{"formula": "gallium antimonide GaSb", "case": "-2% biaxial strain parallel to (001)", "expt.": "unstrained GaSb (zinc blende, F-43m): highest zone-centre phonon = 225.6 cm⁻¹ (Raman scattering)", "xc": "PBEsol", "remark": "without LO-TO splitting", "highest phonon wavenumber at q = 0 (without LO–TO splitting) [cm^-1]": 226}
{"formula": "tetragonal SrC₂", "case": "-1.5% biaxial strain parallel to (001)", "xc": "PBEsol", "theoretical energy gap [eV]": 1.27}
{"formula": "PtIr2Cu", "sg": "P4/mmm", "xc": "r²SCAN", "remark": "doubtful", "DOS near EF (about ±0.2 eV) [states/eV per atom]": 1.159, "Fermi velocity averaged over the Fermi surface [10⁵ m/s]": 3.669}
{"formula": "ScIrGa", "sg": "P-6m2", "xc": "PBEsol", "bulk modulus [GPa]": 154}
{"formula": "W₄SeS₃Te₄", "sg": "Cm", "xc": "PET-OMAD-S+D3(BJ) (machine-learned potential)", "formation energy per atom [eV/atom]": -0.45}
{"formula": "Nb₃C₂P", "sg": "P6₃/mmc", "xc": "HSE12s", "DOS near EF (about ±0.4 eV) [states/eV per atom]": 0.365}
{"formula": "strontium aluminum carbide SrAl₂C₂", "sg": "P3̄m1", "xc": "rSCAN", "atomic volume [Å³/atom]": 14.1}
{"formula": "intermetallic V₁₀NiPt", "sg": "P1̄", "xc": "LDA", "DOS near EF (about ±0.4 eV) [states/eV per atom]": 1.011}